Simulation summary

According to PET-MAD-S 1.6 (machine-learned potential), trigonal GaB2P3 (P3m1, No. 156) (+1.6% (0001) biaxial strain) has a volume of 14.6 Å³/atom.
At the r²SCAN+rVV10 level, monoclinic ordered Sr2Zn0.5Cd0.5Bi2 (Cm, No. 8) shows a volume of 34.1 Å³/atom.
At the r2SCAN level, rhombohedral BaPdNiGa intermetallic (R3m, No. 160) shows a volume of 22.4 Å³/atom.
According to vdW-DF2, MgHgSn2As3P (P1) has a volume of 30.7 Å³/atom.
According to PBEsol, orthorhombic SiC (Amm2, No. 38) has a volume of 10.6 Å³/atom. When SiC (R3m) is measured, the volume is 10.36 Å³/atom (diffraction).
At the HSEsol+SOC level, Cs2AuCdI (P4/nmm) (at 8 GPa) shows a volume of 30.0 Å³/atom.
According to PET-OMAD-S (machine-learned potential), tetragonal HfPtPdAu intermetallic (I-4m2, No. 119) has a volume of 16.3 Å³/atom.
At the PET-OMat-S (machine-learned potential) level, rhombohedral ordered Mg0.4Cd0.6S0.6Te0.4 (R3m, No. 160) shows a volume of 29.0 Å³/atom.
According to PBEsol, α-B (R-3m) (+2.4% biaxial strain in the (0001) plane) has a volume of 7.5 Å³/atom. Experimentally, unstrained B (R-3m) has a volume of 7.32 Å³/atom (diffraction).
According to r2SCAN, trigonal In2AlN2As (P3m1, No. 156) has a volume of 17.5 Å³/atom.
At the r2SCAN level, rhombohedral Ca2InIO6 (R3, No. 146) shows a volume of 15.4 Å³/atom.
At the SevenNet-l3i5 (machine-learned potential) level, rhombohedral ZrMnCo3Cu intermetallic (R3m, No. 160) shows a volume of 13.0 Å³/atom.
According to SevenNet-l3i5 (machine-learned potential), trigonal strontium bismuth sulfide SrBi2S6 (P-31m, No. 162) (-1% [1-100] uniaxial strain) has a volume of 28.4 Å³/atom.
According to SevenNet-l3i5 (machine-learned potential), rhombohedral Be3CdS2Se2 (R3m, No. 160) has a volume of 18.2 Å³/atom.
According to r2SCAN, rhombohedral molybdenum oxide MoO3 (R-3c, No. 167) has a volume of 12.7 Å³/atom. Measurements on MoO3 (Pnma) find a volume of 12.69 Å³/atom (diffraction).
According to r²SCAN-L, monoclinic ordered Ta0.5Nb0.5PtPd4 (C2/m, No. 12) has a volume of 15.6 Å³/atom.
According to r2SCAN, tetragonal SrLa2S2F4 (I4/mmm, No. 139) (+1% (001) biaxial strain) has a volume of 18.3 Å³/atom.
At the PET-OMat-S (machine-learned potential) level, Rb2NaInBr4 (P2/m) shows a volume of 37.9 Å³/atom.
At the PET-OMat-S (machine-learned potential) level, orthorhombic WCoPt intermetallic (Imm2, No. 44) (-1% [010] uniaxial strain) shows a volume of 13.9 Å³/atom.
According to LDA, Ag3Ga2 (P-3m1) has a volume of 17.3 Å³/atom.
At the HSE06 level, tetragonal Ga4NP2Sb (P-4m2, No. 115) shows a volume of 19.5 Å³/atom.
At the PET-OMAD-S (machine-learned potential) level, cubic BaCaNiSbO6 (F-43m, No. 216) shows a volume of 12.2 Å³/atom.
At the PET-MAD-S 1.6 (machine-learned potential) level, Ga5NAs4 (I-4m2) shows a volume of 20.1 Å³/atom.
At the PBEsol+D3 level, BaLa2SnO6 (R3) shows a volume of 16.7 Å³/atom.
At the HISS level, rhombohedral RuCu4 intermetallic (R-3m, No. 166) shows a volume of 12.3 Å³/atom.
At the PET-MAD-S 1.6 (machine-learned potential) level, trigonal ordered Ga0.75Al0.25P0.5Sb0.5 (P3m1, No. 156) shows a volume of 24.5 Å³/atom.
At the PET-OMat-S (machine-learned potential) level, K2GeSeTe (P21/m) shows a volume of 37.9 Å³/atom.
At the PBEsol level, tetragonal strontium silver sulfide SrAg2S2 (I4_1/amd, No. 141) shows a volume of 22.9 Å³/atom.
At the PBEsol level, tetragonal Au4Ga3 intermetallic (I4/mmm, No. 139) shows a volume of 16.9 Å³/atom.
According to PET-MAD-S 1.6 (machine-learned potential), Al3B2NP4 (R3m) has a volume of 14.5 Å³/atom.
At the HSE12 level, tetragonal yttrium scandium gallium nitride Y3Sc2GaN6 (P4/mmm, No. 123) shows a volume of 12.8 Å³/atom.
At the r2SCAN level, rhombohedral ordered Mg0.4Cd0.2Zn0.4O (R3m, No. 160) shows a volume of 12.6 Å³/atom.